Simulation summary

formula, space group, system, method, compression modulus [GPa], lab value
Al2AsSb, "P-4m2, no. 115", -, DFT-PBE, 56, -
HfZrC2, P4/mmm, -, DFT-r2SCAN, 241, -
CaMg2Bi2, P-3m1, -, SevenNet-l3i5 (machine-learned potential), 35, bulk modulus = 36 GPa (resonant ultrasound spectroscopy)
Cl4CsMnRb, "I4mm, no. 107", spins ferromagnetic, DFT-PBE, 18, -
C3Nb2Ta2, "I4/mmm, no. 139", -, PET-OMat-S (machine-learned potential), 266, -
Ge6Ni2Ru, "P-3m1, no. 164", -, PET-OMat-S (machine-learned potential), 112, -
Ag2Cs2Se4Ti, "P42/mcm, no. 132", -, DFT-PBEsol, 26, -
cubic perovskite lead hafnium oxide, -, -, PBEsol+U, 182, "PbHfO3 (orthorhombic perovskite, Pbam): bulk modulus = 142 GPa"
MoSi4W, "P2, no. 3", -, PET-OMAD-S (machine-learned potential), 208, -
bcc elemental chromium, -, -, AM05, 300, bulk modulus = 160.2 GPa
ZrRh, Pm-3m, -, DFT-PBE, 165, -
CoCu2Ni, "Cm, no. 8", -, SevenNet-l3i5 (machine-learned potential), 199, -
Cu6IrRh, "P-6m2, no. 187", -, PET-OMat-S (machine-learned potential), 170, -
AsBiGaIn, "Pmm2, no. 25", -, WC, 47, -
Cl6Cs2Mn, "Fm-3m, no. 225", -, DFT-PBEsol, 12, -
RuAl5Cu, P-6m2, -, SevenNet-l3i5 (machine-learned potential), 119, -
AgCu5Sn2, "Pmm2, no. 25", -, MACE-MPA-0 (machine-learned potential), 94, -
Al2AsIn2P3, "Pm, no. 6", on the lattice of In2Al2P3Sb, DFT-PBEsol, 55, -
pyrite-type nickel diarsenide, -, -, SevenNet-0 (machine-learned potential), 113, -
Al4As2PSb, "P3m1, no. 156", -, DFT-PBE, 64, -
GaBNAs, P3m1, -, MACE-MPA-0 (machine-learned potential), 94, -
Cd2SeTe, "R3m, no. 160", -, PET-OMAD-S (machine-learned potential), 44, -
Ba3Bi2La, "Immm, no. 71", -, MACE-MPA-0 (machine-learned potential), 23, -
CsCl-type MgRh, "Pm-3m, no. 221", -, DFT-PBEsol, 129, -